Calculated properties

PbO (Ibam) | r2SCAN+rVV10 | volume 19.3 Å3/atom; vs measured: PbO (P4/nmm): volume 19.68 Å³/atom (77 K, diffraction)
PbAl2O4 (P1) | r²SCAN | volume 15.0 Å3/atom; vs measured: volume 14.14 Å³/atom (diffraction)
Mg4TeSe3 (P-43m) | r2SCAN+rVV10 | volume 27.8 Å3/atom
Sc2AsP (R-3m) | GGA-PBEsol | volume 18.9 Å3/atom
CsRbNaFeF6 (F-43m) | r2SCAN+U | volume 15.9 Å3/atom
KCu4As2 (R-3m) | r²SCAN | volume 17.8 Å3/atom
Mo3CaS4 (P-1) | r²SCAN | volume 20.3 Å3/atom
Pt3Ge2 (Ibam) | r²SCAN | volume 16.7 Å3/atom; vs measured: Pt3Ge2 (Pnma): volume 15.83 Å³/atom (diffraction)
ZnSrNaSiC6 (P3m1) | r²SCAN | volume 14.4 Å3/atom
InAgTe2 (I-42d) | r2SCAN+rVV10 | volume 33.5 Å3/atom; vs measured: volume 33.02 Å³/atom (diffraction)
AlIn3As4 (P-43m) | r2SCAN+rVV10 | volume 26.6 Å3/atom
Al2CuO4 (Imma) | r2SCAN+U | volume 9.4 Å3/atom; vs measured: Al2CuO4 (Fd-3m): volume 9.40 Å³/atom (diffraction)
A15 Nb3Al (Pm-3n) | r²SCAN | volume 17.4 Å3/atom
Ag2TiS3 (Cmce) | r2SCAN+rVV10 | volume 18.6 Å3/atom
HfNa8O6 (R-3) | r²SCAN | volume 12.7 Å3/atom
ScSmS3 (Pnma) | r²SCAN | volume 21.9 Å3/atom
Ra3SiO (Pnma) | r2SCAN+rVV10 | volume 33.5 Å3/atom
Sc2Se2S (Fddd) | r2SCAN+rVV10 | volume 22.8 Å3/atom
HgAg2GeSe3S (Cm) | HSE06+D3 | volume 24.5 Å3/atom
Al3CuSc2 (R-3m) | r²SCAN | volume 17.0 Å3/atom
RhCaTeO6 (P312) | r²SCAN | volume 13.0 Å3/atom
V17TmB36 (P6/mmm) | GGA-PBEsol | volume 7.8 Å3/atom
AlPd5Fe3 (C2) | r²SCAN | volume 14.0 Å3/atom
Al2Ga4Cu6Hf (Immm) | GGA-PBEsol | volume 13.7 Å3/atom